Calculated properties

## AgMg₂InSe₄ (No. 8)
r2SCAN+rVV10 results
bulk modulus: 47 GPa

## silver chromium disulfide (No. 160)
DFT-r2SCAN results
highest magnetic moment on any atom: 2.76 Bohr magnetons
saturation magnetization: 0.00 T
energy of the lowest non-ferromagnetic order relative to the ferromagnetic state: -3 meV per magnetic atom
expt.: ordered moment 2.66 μB (for Cr, 1.5 K, neutron powder diffraction)

## cubic trimagnesium diphosphide
DFT-r2SCAN results
modulus of rigidity: 36 GPa
Young's modulus E: 90 GPa

## TiAg₃ (No. 129)
DFT-r2SCAN results
bulk modulus: 108 GPa

## Sr₃As₂O₆ (No. 2)
DFT-r2SCAN results
theoretical density: 4.70 g/cc
decomposition energy (negative if stable): -49 meV atom⁻¹
cohesive energy (E_coh): 5.05 eV atom⁻¹

## sibirskite (CaBO₂(OH))
DFT-r2SCAN results
calculated band gap Eg: 5.69 eV

## LiCoMnO₄ (No. 95)
DFT-r2SCAN results
formation energy: -1.93 eV atom⁻¹

## P₄O₇Se (011̄) (No. 2)
r2SCAN+rVV10 results
ionisation energy: 6.64 eV

## Mg₂MnFe₃ (No. 166)
DFT-r2SCAN results
net spin moment: 0.00 μB/atom

## InAl₂Sb₃ (331̄) (No. 9)
r2SCAN+rVV10 results
surface energy: 0.69 J/m2

## ScInTe3 (Cmc21)
optB86b-vdW results
formation energy: -0.74 eV atom⁻¹

## Ti₂Si (110) (No. 140)
DFT-r2SCAN results
surface energy: 2.67 J/m2

## CoNi3 (R-3m)
r2SCAN+DMFT at 600 K with a fixed double counting results
spectral weight on magnetic ions normalised to the total at the poorer edge of the DMFT energy gap, assigned 0 if there is no gap or a broad band sets it: 0.00 %
mean persistent Co moment (DMFT): 0.76 Bohr magnetons

## CaMoO3 (Pnma)
r2SCAN+U results
calculated direct band gap: 1.20 eV

## Mn5Si3-type Zr₅Si₃ (No. 193)
DFT-r2SCAN results
cell volume per atom: 19.3 Å³ per atom
expt.: volume 18.71 Å³/atom (diffraction)

## Ag4(SO4)Te (P213)
DFT-r2SCAN results
modulus of rigidity: 16 GPa
Young's modulus E: 43 GPa

## tricalcium magnesium disilicate (No. 14)
diffusion Monte Carlo on cohesion (with LDA's fixed nodes, against r2SCAN) results
cohesive energy correction ΔE_coh from diffusion quantum Monte Carlo: -0.02 eV atom⁻¹

## LiMnIrH₆ (111) (No. 216)
DFT-r2SCAN results
surface energy: 0.44 J/m2

## Ho₄NiRh₃ (102) (No. 47), no spin
DFT-r2SCAN results
surface energy: 1.42 J/m2

## CoZnGa (No. 47)
DFT-r2SCAN results
cell volume per atom: 14.7 Å³ per atom

## K₃Cu₃P₂ (No. 166)
r2SCAN+rVV10 results
theoretical density: 3.40 g/cc
decomposition energy (negative if stable): -40 meV atom⁻¹
cohesive energy (E_coh): 3.18 eV atom⁻¹

## EuScGe (No. 139)
DFT-r2SCAN results
bulk modulus: 51 GPa

## ZnAlAsS (No. 160)
DFT-r2SCAN results
bulk modulus: 74 GPa

## CaFeO3 (Pnma), double counting: following, kelvin: 600
PBEsol+DMFT at 600 K results
spectral weight on magnetic ions normalised to the total at the poorer edge of the DMFT energy gap, assigned 0 if there is no gap or a broad band sets it: 14 %

## Sr₅Si₂N₆ (No. 15)
diffusion Monte Carlo on cohesion (with LDA's fixed nodes) results
atomisation energy per atom calculated with diffusion QMC: 4.78 eV atom⁻¹

## NaLiZnTe2 (P3m1)
r2SCAN+rVV10 results
net spin moment: 0.00 μB/atom

## monoclinic sodium aluminum hexafluoride
r2SCAN+rVV10 results
formation energy: -3.46 eV atom⁻¹
expt.: formation enthalpy -3297 kJ/mol (cryolite, monoclinic, 298 K)

## TiZn₂In (No. 123)
anisotropic Eliashberg theory in r2SCAN results
anisotropic Eliashberg Tc (r2SCAN): 0.0 K

## Hf₄C₃O (No. 65)
the RPA on formation and cohesion (on r2SCAN's orbitals) results
RPA atomization energy per atom: 7.66 eV atom⁻¹
RPA formation energy: -1.52 eV atom⁻¹

## Sc₂GeN (No. 194)
r2SCAN+rVV10, Reuss's bound at 300 K results
Reuss bulk modulus KR at 300 K (r2SCAN): 127.9 GPa

## NaNi₄H₈ (No. 119)
DFT-r2SCAN results
weight fraction released as H₂ in the first step: 0.38 %

## rubidium hexafluoroantimonate (No. 148)
DFT-r2SCAN results
formation energy: -2.79 eV atom⁻¹